First-principles data

melilite-type Ca2CoSi2O7, spin-restricted; DFT-PBE; V/N: 13.2 Å³/atom; vs experiment: Ca2CoSi2O7 (P-421m): volume 12.80 Å³/atom (diffraction)
CaCu5-type LaCo5; CHGNet 0.3.0 (machine-learned potential); V/N: 14.5 Å³/atom; vs experiment: volume 14.96 Å³/atom (diffraction)